First-principles data

Compound; Space group; Case; Theory; Remark; Result; experiment
In2Mg6N; Fm-3m; (111)-oriented surface, 20.4 Å film; HSEsol; doubtful: it includes the strain energy of another functional's geometry; surface energy per unit area 0.65 J/m2; -
ZrS3; P21/m; -; rev-vdW-DF2; -; calculated VBM–CBM gap 1.04 eV; optical gap 2.0 eV (rounded literature value)
MoNbTi; P3m1; substitutional tungsten impurity at the molybdenum site (W_Mo), 1 in 9; MACE-MPA-0 (machine-learned potential); -; energy of substitution 0.19 eV; -
ScZrP2; P4/mmm; (110) surface, 5.2 Å film; HSE12s; -; calculated VBM–CBM gap 0.00 eV; -